Calculated properties

Compound & Space group & Case & expt. & Method & Result \\
\hline
magnesium carbodiimide (MgCN2) & No. 166 & -1% strain applied along the [0001] axis & - & r²SCAN & energy relative to the unstrained cell 1.315 meV/atom; uniaxial stress, positive in tension -3.716 GPa \\
Sn6SiO8 & No. 216 & external pressure of 5 GPa & Sn6SiO8 (P63mc) at ambient pressure: volume 18.77 Å³/atom (diffraction) & HSE06 & volume 16.9 Å³/atom \\